[DFT-PBE] SbAlSeTe₂, 2D sheet: computed band gap E_g = 0.60 eV
[DFT-PBEsol] Al₃NO₃ (#166), uniaxial strain ε = -1% along [0001]: computed direct band gap = 4.129 eV
[MACE-MPA-0 (machine-learned potential)] Cr₄GaAlB₄ (#65): K_0 = 221 GPa
[DFT-PBE] B2 TiRu (Pm-3m): ν_VRH = 0.285, polycrystalline longitudinal sound velocity = 6.516 km s⁻¹, v_t (polycrystal) = 3.576 km s⁻¹, Debye temperature Θ_D from the average sound velocity = 485.4 K
[DFT-PBE] CdZn₃Te₄ (#38): cell volume per atom = 30.9 Å³/atom
[SevenNet-0 (machine-learned potential)] MgZn₆O₇ (#8): lowest optical-branch frequency at the BZ center (negative for an imaginary mode) = 90.04 cm^-1
[DFT-PBEsol] ZrRu2N3 (P-3m1): crystal density = 9.228 g cm⁻³, ⟨d_NN⟩ = 2.137 Å, unit-cell parameter a = 3.241 Å, lattice parameter c = 6.635 Å, average distance from the Ru site to its 6 nearest neighbors = 2.136 Å
[DFT-PBEsol] CuGaS₂ (#43): cell volume per atom = 18.3 Å³/atom; vs expt.: CuGaS2 (I-42d): volume = 18.75 Å³/atom (diffraction)
[PET-MAD-S 1.6 (machine-learned potential)] Y3Au3Sb4 (I-43d), -1.2% biaxial strain in the (001) plane: strain energy = 3.210 meV per atom, avg. in-plane stress (+ = tension) = -1.763 GPa
[vdW-DF-C09] InSe, 2D sheet: E_vac − E_CBM = 4.32 eV
[PET-MAD-S 1.6 (machine-learned potential)] MgZnGa (#119): lowest optical-branch frequency at the BZ center (negative for an imaginary mode) = -32.09 cm^-1
[DFT (LDA)] CoPdCuIn (#216), lattice fixed to that of CoNiCuIn: mean Fermi velocity ⟨v_F⟩ = 3.298 10⁵ m/s, max. atomic spin moment m_s = 0.000 μB